Computed values

Q: What does SevenNet-0 (machine-learned potential) give for chalcopyrite copper indium diselenide (I-42d)?
A: The volume is 25.4 A^3/atom.
In experiments on CuInSe2 (I-42d), the volume is 24.30 Å³/atom (293 K, diffraction).

Task: estimate the PBEsol result for the hafnium titanium vanadium oxide HfTi2VO8 (Pmmm) (-1% uniaxial deformation along [001]).
Answer: volume 10.6 A^3/atom

Task: estimate the MACE-MPA-0 (machine-learned potential) result for the cadmium zinc selenide CdZn3Se4 (P3m1).
Answer: volume 25.3 A^3/atom

Q: What does PET-OMAD-S+D3(BJ) (machine-learned potential) give for Ba2STe (R-3m) (under biaxial strain of +1.5% in the (0001) plane)?
A: The volume is 35.5 A^3/atom.

Q: What does PBE give for the barium platinum germanide BaPtGe (P2_13)?
A: The volume is 26.8 A^3/atom.
Experiment gives it a volume of 25.59 Å³/atom (diffraction).

Task: estimate the PBE result for Dy2Mn3Ni intermetallic (Cmcm).
Answer: volume 16.8 A^3/atom

Q: What does PET-MAD-S 1.6 (machine-learned potential) give for SnGeSi4As8 (Pm)?
A: The volume is 25.2 A^3/atom.

Task: estimate the PBEsol result for 2H-SiC (P63mc).
Answer: volume 10.4 A^3/atom
Experiment gives it a volume of 10.34 Å³/atom (diffraction).